[SCAN] I2 Mn1 (space group C2/m, No. 12): total magnetic moment per atom = 0.00 μ_B/atom
[GGA-PBE] hexagonal BaTiO₃, +2% uniaxial deformation along [11̄00], cell otherwise fixed (remark: without LO-TO splitting): maximum zone-center phonon frequency (no LO-TO splitting) = 719 cm^-1; vs experimental value: unstrained BaTiO3 (P4mm): highest zone-centre phonon 515 cm⁻¹ (single crystal, Raman)
[PW91] Ge3 N4 (space group I4̄3d, No. 220) (remark: doubtful: it includes the strain energy of another functional's geometry): E_form = 0.06 eV per atom; vs experimental value: Ge3 N4 (phase not stated): formation enthalpy -61.9 kJ/mol (298 K)
[PET-OMat-S (machine-learned potential)] Fe2 Ni9 Pt1 (space group P4/mmm, No. 123), +1% strain applied along the [100] axis: cell volume per atom = 11.4 Å^3/atom